We ran SevenNet-0 (machine-learned potential) on monoclinic Ag2Sr2SeTeF2 (Cm) and found that its volume is 22 Å3/atom.
When monoclinic C2H9N4O4P (Cc) (at 3 gigapascals) is calculated with revPBE0, the calculated min. direct gap is 7.283 eV.
When orthorhombic GaCr3N (Cmcm) (same cell size and shape as Ti3GaN) is calculated with r2SCAN, the magnetic moment is 1.9 μB per atom.
We ran HSE06 on orthorhombic AgHf2 (Cmmm) and found that its volume is 21 Å3/atom.
When orthorhombic Al3Co3MoTa (Pmm2) is calculated with r2SCAN (remark: doubtful), the orbital contribution to the magnetic moment of the most magnetic element is 0.066 μ_B.
When tetragonal Bi2OS2 (P4/nmm) is calculated with rev-vdW-DF2, the electron band mass is 0.21 m0.
When cubic TaP (tantalum phosphide) (Fm-3m) is calculated with PBEsol, the C44 is 37.66 GPa, the Poisson's ratio (Hill) is 0.321, the aggregate compressional wave velocity VP is 5.247 km s⁻¹, the aggregate shear-wave velocity VS is 2.696 km s⁻¹ and the Debye temperature from elastic constants is 358.6 K.
We ran r2SCAN on FeCo2Ga (Fm-3m) and found that its volume is 11 Å3/atom. Experiment gives FeCo2Ga (Fm-3m) a volume of 11.80 Å³/atom (diffraction).